First-principles data

Compound; Space group; Case; Theory; Remark; Result; measured
cubic Te; Pm-3m; at 4.5 GPa; LDA (VWN); -; calculated E_gap 0.0 eV; Te (P3121) at ambient pressure: band gap = 0.33 eV
orthorhombic magnesium manganese mercury telluride (MgMn2Hg2Te5); Imm2; -; DFT-PBEsol; not the ground state; formation energy per atom -0.2 eV per atom; -
CaYZn2Ge2; P-3m1; -; DFT-r2SCAN; -; formation energy per atom -0.7 eV per atom; -
tetragonal strontium tin nitride (SrSnN2); I-42d; -; mBJ; -; calculated E_gap 2.4 eV; -
trigonal Pt5S3Se5Te2; P3m1; at 8 GPa; BEEF-vdW; -; volume per atom 19 A^3/atom; -
hexagonal yttrium zinc carbide (Y2ZnC); P63/mmc; -; BEEF-vdW; -; volume per atom 21 A^3/atom; -
rhombohedral Zn5S3SeTe; R3m; -; Stillinger-Weber (force field); -; bulk elastic modulus 100 GPa; -
In2GaN3; P-3m1; +0.75% uniaxial strain along [0001]; GFN1-xTB (tight binding); -; "ΔE vs. the undeformed cell 0.295 meV atom⁻¹; uniaxial normal stress (compression negative) 0.912 GPa"; -
cubic Ag4Br3I; Pm-3m; -; SG4; -; formation energy per atom -0.3 eV per atom; -
triclinic N; P-1; -; HSE06+D3; -; calculated lowest direct bandgap 9.380 eV; N2 (Pa-3): optical gap = 8.5 eV (film, 6 K, VUV absorption)
trigonal AuPAs; P3m1; -; rMS-RPBEl; -; formation energy per atom 0.1 eV per atom; -
HfZrSi2O8; I-4m2; -; DFT-r2SCAN; -; volume per atom 11 A^3/atom; -
tetragonal AgGaS2; -; -; N12; without LO-TO splitting; ω_max(Γ) 357 1/cm; highest zone-centre phonon = 368.3 cm⁻¹ (E(TO) mode)
BiGeTe2; R-3m; -; HISS; -; volume per atom 29 A^3/atom; -
monoclinic Sr2IrCd intermetallic; Cm; +2.25% biaxial strain in the (001) plane, other dimensions held; DFT-r2SCAN; -; lowest zone-center optical phonon frequency (negative if imaginary) 73.74 1/cm; -
monoclinic Cd2SiO4; C2/m; -; DFT-PBEsol; without LO-TO splitting; ω_max(Γ) 766 1/cm; -
monoclinic Ba2Bi2O2Te2S; C2/m; -; DFT-PBEsol; -; "isotropic aggregate V_S 1.822 km s⁻¹; Debye characteristic temperature from elastic data 200.3 K"; -
hexagonal RhAl3 intermetallic; P63/mmc; -; DFT-HSE06; -; "density of states within about 0.2 eV of the Fermi energy 0.148 states/eV per atom; shear modulus (VRH average) 64.90 GPa; E_Hill 170.1 GPa; C11 253.7 GPa; C12 161.2 GPa; C13 48.11 GPa"; -
tetragonal ZrInZn2 intermetallic; P4/mmm; -; DFT-PBEsol; -; "density of states within about 0.2 eV of the Fermi energy 0.346 states/eV per atom; shear modulus (VRH average) 64.93 GPa; E_Hill 161.4 GPa; C11 182.1 GPa; C12 71.24 GPa; C13 68.77 GPa"; -
C14 Be2W; P63/mmc; -; DFT-r2SCAN; -; volume per atom 10 A^3/atom; -
trigonal Ta2HfSiC4; P3m1; -; MACE-MPA-0 (machine-learned potential); -; bulk elastic modulus 165 GPa; -
cubic CuZnBi intermetallic; F-43m; on the lattice of CuSnBi; DFT-PBEsol; -; lowest zone-center optical phonon frequency (negative if imaginary) 33.01 1/cm; -
monoclinic Cd5ZnTe4Se2; Cm; -; DFT-r2SCAN; -; formation energy per atom -0.6 eV per atom; -
AlBiO3; C2/m; +2% biaxial strain in the (001) plane; DFT-r2SCAN; -; "ΔE vs. the undeformed cell 5.159 meV atom⁻¹; average in-plane stress (tensile positive) 3.440 GPa"; -
tetragonal yttrium silver phosphide (YAg3P); P4mm; -; rSCAN; -; formation energy per atom -0.4 eV per atom; -
tetragonal TmSc2O4I; P4/mmm; -; DFT-PBEsol; without LO-TO splitting; ω_max(Γ) 563 1/cm; -
ilmenite-type MgGeO3; R-3; +3% biaxial strain in the (10-10) plane, other dimensions held; OFR2; -; "ΔE vs. the undeformed cell 20.42 meV atom⁻¹; average in-plane stress (tensile positive) 10.94 GPa"; -
RhAl; P4/mmm; -; MS0; -; "density of states within about 0.2 eV of the Fermi energy 0.231 states/eV per atom; average band velocity magnitude at E_F 5.544 10⁵ m/s"; -
rhombohedral GeBi2Te4; R-3m; -1.5% uniaxial strain along [0001]; r2SCAN+rVV10; -; volume per atom 32 A^3/atom; unstrained GeBi2Te4 (R-3m): volume = 29.61 Å³/atom (diffraction)
rhombohedral cadmium scandium indium oxide (Cd2Sc3InO8); R-3m; -3.6% biaxial strain in the (0001) plane, other dimensions held; DFT-r2SCAN; -; ε(0) 12; -
CoPtH6; R-3; -; DFT-r2SCAN; -; "D_calc 7.578 g/cc; average nearest-neighbour interatomic distance 1.648 Å; cell length a 4.247 Å; length of lattice vector c 10.94 Å; average distance from the Co site to its 6 nearest neighbors 1.646 Å"; -
trigonal Ga2AsSb; P3m1; +2.4% uniaxial strain along [11-20]; MACE-MPA-0 (machine-learned potential); without LO-TO splitting; ω_max(Γ) 231 1/cm; -